Simulation summary

LDA run on tetragonal Li₂CN₂ [I4/mmm, #139] finished: volume per atom = 11.0 A^3/atom; vs experimental value: volume 11.78 Å³/atom (diffraction)
PBE run on zinc-blende GaAs [F-43m], at 2 GPa finished: volume per atom = 23.0 A^3/atom; vs experimental value: GaAs (F-43m) at ambient pressure: volume 22.59 Å³/atom (diffraction)